Q: What does PBEsol+SOC give for SrPdSb in P63/mmc (remark: doubtful: it includes the strain energy of another functional's geometry)?
A: The formation energy is -0.88 eV per atom.

Q: What does rVV10 give for CdGa2O4 in Fd-3m (constrained to the ZnGa2O4 lattice)?
A: The computed smallest direct gap is 2.031 eV.
Measurements on unstrained CdGa2O4 (Fd-3m) find a band gap of 3.5 eV (powder, diffuse reflectance).

Q: What does r²SCAN give for Ag9Au in P4/mmm (remark: without LO-TO splitting)?
A: The highest zone-center phonon is 160 cm⁻¹.

Q: What does r²SCAN give for LiO8 in Cm ([010]–[100] shear strain: +4.5%)?
A: The computed band gap is 0.00 eV.

Task: estimate the HSE06 result for NbRuIrCo in Pmmm (external pressure of 4.5 GPa).
Answer: volume 13.3 Å³ per atom

Task: estimate the PBEsol+DMFT result for VFeCoIn in F-43m (remark: not the ground state).
Answer: largest lasting moment of a d shell in the paramagnet 0.820 μB, largest instantaneous moment of a d shell 1.895 μB and mass enhancement of the quasiparticles 2.104

Q: What does PBEsol give for CdBeSSe in P-4m2?
A: The volume is 20.4 Å³ per atom.

Q: What does r²SCAN give for Cd2MgS2Te in P3m1?
A: The lowest optical phonon at the zone centre (negative if imaginary) is 32.83 cm⁻¹.

Q: What does PET-OMat-S (machine-learned potential) give for AuInTe4 in C2/m (remark: without LO-TO splitting)?
A: The highest zone-center phonon is 172 cm⁻¹.

Q: What does MACE-MPA-0 (machine-learned potential) give for ScRh2NiB in P4/mmm?
A: The volume is 13.3 Å³ per atom.

Task: estimate the r²SCAN result for Cd2Hg2SSe3 in Pm.
Answer: density 6.562 g/cm³, mean distance to the nearest neighbour 2.608 Å, lattice constant a 7.041 Å, lattice constant b 4.315 Å, lattice constant c 7.454 Å and β of the conventional cell 90.04 °

Task: estimate the r²SCAN result for YCuPb5 in P4/mmm (remark: without LO-TO splitting).
Answer: highest zone-center phonon 116 cm⁻¹